{"formula": "monoclinic Co3Se4", "observed": "Co3Se4 (bornhardtite, Fd-3m): density 6.166 g/cm³ (calculated from X-ray cell)", "xc": "DFT (LDA)", "ρ [g/cm^3]": 7.86, "energy relative to competing phases [meV/atom]": 27, "DOS at E_F [per eV per atom]": 0.79}
{"formula": "2H ε-GaSe", "observed": "smallest direct gap 2.02 eV (2H epsilon layered hexagonal, 300 K, optical absorption)", "xc": "hybrid DFT (HSE06)", "theoretical direct gap E_g^dir [eV]": 1.60}
{"formula": "Li3Ag3PbBr8", "sg": "R3m, #160", "xc": "G0W0 from r²SCAN", "theoretical difference between the direct and fundamental G0W0 band gaps without excitonic effects [eV]": 0.00}
{"formula": "V6Si5", "sg": "Ibam, #72", "xc": "DFT (r2SCAN)", "largest atomic magnetic moment [μ_B]": 0.90, "magnetic polarization J [T]": 0.11, "magnitude of the spin polarization at the Fermi level [%]": 17, "energy by which FM order is favored over the best competing order [meV per magnetic atom]": 10}
{"formula": "langbeinite-type Tl2Mg2(SO4)3", "xc": "HSE06, of the electrons alone, at long wavelengths", "refractive index (RI)": 1.670, "n_max − n_min": 0.000}
{"formula": "ScRhO3", "sg": "R3c", "case": "(0001) surface", "xc": "r²SCAN+rVV10", "remark": "may be polar", "E_surf [J/m²]": 2.04}
{"formula": "Co2Al9", "sg": "P21/c, #14", "case": "(101) facet, no spin", "xc": "DFT (r2SCAN)", "E_surf [J/m²]": 1.50}
{"formula": "K4Ni3Si12P8", "sg": "Pm-3n, #223", "xc": "DFT (r2SCAN)", "bulk modulus B [GPa]": 80}
{"formula": "W7N", "sg": "Amm2, #38", "xc": "DFT (r2SCAN)", "bulk modulus B [GPa]": 333}
{"formula": "La2AsTe", "sg": "R-3m", "xc": "r²SCAN+rVV10", "formation energy [eV atom⁻¹]": -1.91}
{"formula": "LaNpO4", "sg": "R-3m, #166", "xc": "r²SCAN+U", "cell volume per atom [Å3/atom]": 13.9}
{"formula": "TiWN2", "sg": "P-6m2, #187", "case": "spin-orbit: if heavy", "xc": "the Boltzmann equation for a metal (on r²SCAN's electron-phonon coupling, with PBEsol's spin-orbit correction)", "ρ_ph(300 K) from r2SCAN with any SOC correction [μΩ·cm]": 34.63, "phonon-limited resistivity at room temperature along the most conductive direction (r2SCAN, with any spin-orbit correction) [μΩ·cm]": 28.39, "resistivity along the most resistive direction divided by that along the least resistive (r²SCAN, any spin-orbit correction included)": 2.18, "r2SCAN electron mean free path at room temperature, including any spin-orbit correction [nm]": 19.1, "electron mean free time in the Drude model at room temperature [fs]": 55.9, "r2SCAN resistivity of a square wire of width 8 nm at room temperature, including any spin-orbit correction [μΩ·cm]": 78.0}
{"formula": "Al2O3", "sg": "Pnma", "observed": "Al2O3 (sapphire, R-3c): band gap 9.0 eV (300 K)", "xc": "hybrid DFT (HSE06)", "theoretical energy gap [eV]": 6.69}
{"formula": "CuBO2", "sg": "I-42d", "xc": "r²SCAN+U", "cell volume per atom [Å3/atom]": 8.1}
{"formula": "Ti2VWC4", "sg": "P2/m, #10", "xc": "DFT (r2SCAN)", "logarithmic average phonon frequency ω_log in r2SCAN [meV]": 29.7, "λ_L (clean limit, r2SCAN) [nm]": 52, "clean-limit coherence length (r2SCAN) [nm]": 52, "spread of SC gap Δ(k) over the FS, r2SCAN [%]": 56, "λ⟨ω²⟩ (r2SCAN) [meV²]": 1292, "pair-breaking current density in the absence of defects [MA/cm²]": 72}
{"formula": "MgZnS2", "sg": "P-4m2", "xc": "DFT (r2SCAN)", "ρ [g/cm^3]": 3.03, "energy relative to competing phases [meV/atom]": 29, "cohesive energy of the solid [eV atom⁻¹]": 3.56}
{"formula": "TiAs2Se2", "sg": "R-3m, #166", "case": "spin-orbit: if heavy", "xc": "DFT (r2SCAN)", "α²F-weighted log-average phonon energy from r2SCAN, including any correction for SOC [meV]": 15.7, "λ_ep⟨(ħω)²⟩ in r²SCAN, including any correction for spin–orbit coupling [meV²]": 96}
{"formula": "MgAl3NOF12", "sg": "Pmm2", "xc": "the Bethe-Salpeter equation for an X-ray absorption spectrum (on r²SCAN's bands)", "BSE absorption cross-section at the first O K-edge peak [Mb]": 9.35}
{"formula": "GdMnCu4", "sg": "F-43m, #216", "xc": "DFT (r2SCAN)", "remark": "the magnetic order is undecided", "magnetic moment [μB/atom]": 0.00}
{"formula": "CdAl2GeN4", "sg": "Pmn21, #31", "xc": "r²SCAN+rVV10", "modulus of elasticity in shear [GPa]": 101, "elastic modulus [GPa]": 257}
{"formula": "KBa3Ti4H4O8", "sg": "P4/mmm, #123", "xc": "SCAN", "ρ [g/cm^3]": 5.12, "DOS at E_F [per eV per atom]": 0.14}
{"formula": "Ga4SiAs4", "sg": "P31m, #157", "case": "(10-10) facet", "xc": "DFT (r2SCAN)", "E_surf [J/m²]": 0.68}
{"formula": "MgAl3Si5", "sg": "P-43m, #215", "case": "(110) facet", "xc": "DFT (r2SCAN)", "E_surf [J/m²]": 0.85}
{"formula": "MgZnSiO4", "sg": "Pnma, #62", "case": "(121) facet", "xc": "DFT (r2SCAN)", "E_surf [J/m²]": 1.33}
{"formula": "ScTa2C3", "sg": "Immm, #71", "case": "(001) facet", "xc": "DFT (r2SCAN)", "work function Φ [eV]": 3.51}
{"formula": "wurtzite BeO", "sg": "P63mc, #186", "observed": "band gap 10.6 eV (wurtzite)", "xc": "evGW0", "theoretical energy gap [eV]": 11.51}
{"formula": "FeF4", "sg": "I41md", "case": "wavelength: 193", "xc": "HSE06 with independent particles, at long wavelengths", "static refractive index (HSE06, independent-particle approximation)": 1.72, "HSE06 independent-particle birefringence in the long-wavelength limit": 0.111}
{"formula": "ordered SnTe0.5Se0.5", "sg": "P21/c, #14", "case": "(010) facet", "xc": "r²SCAN+rVV10", "E_surf [J/m²]": 0.25}
{"formula": "Nb7VC8", "sg": "Fm-3m", "xc": "DFT (r2SCAN)", "formation energy [eV atom⁻¹]": -0.60}
{"formula": "MgAl2S4", "sg": "R-3m, #166", "observed": "MgAl2S4 (Pnma): volume 19.10 Å³/atom (diffraction)", "xc": "r²SCAN+rVV10", "cell volume per atom [Å3/atom]": 20.5}
{"formula": "Li2ZnNi2TiO6", "sg": "C2/m, #12", "xc": "DFT (r2SCAN)", "largest atomic magnetic moment [μ_B]": 1.62, "magnetic polarization J [T]": 0.00, "energy by which FM order is favored over the best competing order [meV per magnetic atom]": -7}
{"formula": "TaC", "sg": "P63/mmc, #194", "case": "(10-10) facet", "observed": "TaC (phase not stated): mean surface energy 1.29 J/m² (1373 K)", "xc": "DFT (r2SCAN)", "E_surf [J/m²]": 2.59}